Calculated properties

HSE03+SOC gives BaIn6Si2 in P4/mmm an electronic density of states near the Fermi level (within about 0.2 eV) of 0.453 states/eV per atom.
r²SCAN predicts that AgCa₂CeS₄ in P2/m has an electronic density of states near the Fermi level (within about 0.2 eV) of 0.168 states/eV per atom, a spin polarization P close to the Fermi level of 90.30 % and a largest local spin magnetic moment μ_spin of 0.918 μ_B.
GGA-PBEsol gives Zr3NiGa2Al3 in P-62m an electronic density of states near the Fermi level (within about 0.2 eV) of 0.743 states/eV per atom.
r2SCAN+rVV10 predicts that V5Ta in P-62m has an electronic density of states near the Fermi level (within about 0.2 eV) of 1.529 states/eV per atom.
DFT-LDA gives MoN₄Nb₃ in P6̄m2 an electronic density of states near the Fermi level (within about 0.2 eV) of 0.269 states/eV per atom.
GGA-PBEsol predicts that Ag₃Ir₂Ti₃ in R3̄m has an electronic density of states near the Fermi level (within about 0.2 eV) of 0.966 states/eV per atom.
PBEsol+SOC predicts that Ga₃Mn₂ in P3̄m1 has an electronic density of states near the Fermi level (within about 0.2 eV) of 0.672 states/eV per atom, a largest local spin magnetic moment μ_spin of 1.692 μ_B and a highest atom-resolved orbital moment mL in absolute value of 0.020 μ_B.
GGA-PBEsol predicts that Al3MoRu2 in P4/mmm (on the lattice of Ti3MoRu2) has an electronic density of states near the Fermi level (within about 0.2 eV) of 0.780 states/eV per atom, an isotropic shear modulus μ (Hill approximation) of 80.81 GPa, a VRH Young's modulus of 207.8 GPa, a C11 of 231.6 GPa, a C12 of 124.2 GPa and a C13 of 126.3 GPa.
GGA-PBEsol gives CuHf₃ in Pm3̄m (remark: doubtful) an electronic density of states near the Fermi level (within about 0.2 eV) of 1.334 states/eV per atom and an average band velocity magnitude at EF of 2.478 10⁵ m/s.
DFT-LDA gives Al₃Co₄Si in R3 (under +5.4% shear between [11̄00] and [0001]) an electronic density of states near the Fermi level (within about 0.2 eV) of 0.816 states/eV per atom.
GGA-PBEsol gives SSn in P6̄m2 an electronic density of states near the Fermi level (within about 0.2 eV) of 0.270 states/eV per atom, an average band velocity magnitude at EF of 7.048 10⁵ m/s, an isotropic shear modulus μ (Hill approximation) of 15.43 GPa, a VRH Young's modulus of 42.17 GPa, a C11 of 53.18 GPa and a C12 of 38.57 GPa. Experimentally, SSn (Pnma) has a shear modulus of 23.11 GPa (polycrystal, 97% dense, ultrasonic speeds) and a Young's modulus of 39.6 GPa (ultrasonic pulse echo).
r²SCAN gives Co5PdMn2 in R3m an electronic density of states near the Fermi level (within about 0.2 eV) of 0.766 states/eV per atom, a spin polarization P close to the Fermi level of -56.82 % and a largest local spin magnetic moment μ_spin of 3.602 μ_B.
mBEEF predicts that Ni₃Pb₄ in R3̄m has an electronic density of states near the Fermi level (within about 0.2 eV) of 0.508 states/eV per atom.
LAK predicts that LuMn2Sn2 in I4/mmm (remark: not the ground state) has an electronic density of states near the Fermi level (within about 0.2 eV) of 0.466 states/eV per atom, a spin polarization P close to the Fermi level of -57.05 % and a largest local spin magnetic moment μ_spin of 3.964 μ_B.
GGA-PBEsol gives Ce₂Cl₅S₂ in Cmmm an electronic density of states near the Fermi level (within about 0.2 eV) of 0.991 states/eV per atom, a spin polarization P close to the Fermi level of -62.56 % and a largest local spin magnetic moment μ_spin of 0.233 μ_B.
optPBE-vdW predicts that LaPdSn₂ in P4/nmm has an electronic density of states near the Fermi level (within about 0.2 eV) of 0.676 states/eV per atom.